Computed values

K2CO3 (space group P21/c) by HISS → calculated largest eigenvalue gap in the neighborhood of the Fermi level 6.732 eV, calculated HOMO-LUMO energy gap ΔE_HL 6.732 eV
BeZn3Se4 (space group #215) by HSE06 → calculated largest eigenvalue gap in the neighborhood of the Fermi level 2.928 eV, calculated HOMO-LUMO energy gap ΔE_HL 2.928 eV
YSc4In3N8 (space group #6), C substituting for N (site 5 of 8), sublattice concentration 1/16 by HSE06 → calculated largest eigenvalue gap in the neighborhood of the Fermi level 1.754 eV, calculated HOMO-LUMO energy gap ΔE_HL 0.000 eV
Ca4SmB3O10 (space group Cm) by HSE06 (remark: doubtful) → calculated largest eigenvalue gap in the neighborhood of the Fermi level 4.478 eV
Ni2GeO4 (space group #227) by HISS → calculated largest eigenvalue gap in the neighborhood of the Fermi level 4.860 eV, calculated HOMO-LUMO energy gap ΔE_HL 4.860 eV, highest spin magnetic moment among all atomic sites 1.764 μB; vs experiment: ordered moment = 2.2 μB (cubic, for Ni, 4.2 K)
Cs3PS3 (space group #160) by HSE06 → calculated largest eigenvalue gap in the neighborhood of the Fermi level 3.311 eV, calculated HOMO-LUMO energy gap ΔE_HL 3.311 eV
Cu4Ga3AlO8 (space group #10), Cd substituting for Ga (site 2 of 3), sublattice concentration 1/6 by HSE06 → calculated largest eigenvalue gap in the neighborhood of the Fermi level 1.647 eV, calculated HOMO-LUMO energy gap ΔE_HL 0.000 eV, net μ_spin per cell 1 μB, highest spin magnetic moment among all atomic sites 0.287 μB
Tl2Hg3Se4 (space group #15) by HSE06 → calculated largest eigenvalue gap in the neighborhood of the Fermi level 1.919 eV, calculated HOMO-LUMO energy gap ΔE_HL 1.919 eV; vs experiment: optical gap = 1.57 eV (at an unstated temperature)
PtSe (space group #84), neutral interstitial Ne atom, simulation box of 32 atoms by TASK → calculated largest eigenvalue gap in the neighborhood of the Fermi level 0.373 eV, calculated HOMO-LUMO energy gap ΔE_HL 0.373 eV
In2AlAsSb2 (space group #156) by PBE0 → calculated largest eigenvalue gap in the neighborhood of the Fermi level 0.989 eV, calculated HOMO-LUMO energy gap ΔE_HL 0.989 eV
FrRhF6 (space group #148) by HISS (remark: doubtful) → calculated largest eigenvalue gap in the neighborhood of the Fermi level 2.945 eV
Bi4Ta2O11 (space group #2), P substituting for O (site 4 of 11), sublattice concentration 1/22 by DD-r2SCANH → calculated largest eigenvalue gap in the neighborhood of the Fermi level 2.084 eV, calculated HOMO-LUMO energy gap ΔE_HL 2.084 eV, net μ_spin per cell 1 μB, highest spin magnetic moment among all atomic sites 0.327 μB
Sc2C3N6 (space group #12), neutral interstitial O atom, simulation box of 33 atoms by LDA → calculated largest eigenvalue gap in the neighborhood of the Fermi level 1.826 eV, calculated HOMO-LUMO energy gap ΔE_HL 1.826 eV
tetragonal rutile SnO2 by DD-r2SCANH → calculated largest eigenvalue gap in the neighborhood of the Fermi level 3.711 eV, calculated HOMO-LUMO energy gap ΔE_HL 3.711 eV; vs experiment: band gap = 3.7 eV (rutile, 0 K)
MgTiTa2O8 (space group #5), Nb substituting for Ti, sublattice concentration 1/4 by HSE06 → calculated largest eigenvalue gap in the neighborhood of the Fermi level 3.063 eV, calculated HOMO-LUMO energy gap ΔE_HL 1.363 eV, net μ_spin per cell 1 μB
Li6Nb2O7 (space group #2), P substituting for O (site 3 of 4), 14.3% P substitution by LDA (VWN) → calculated largest eigenvalue gap in the neighborhood of the Fermi level 1.054 eV, calculated HOMO-LUMO energy gap ΔE_HL 0.000 eV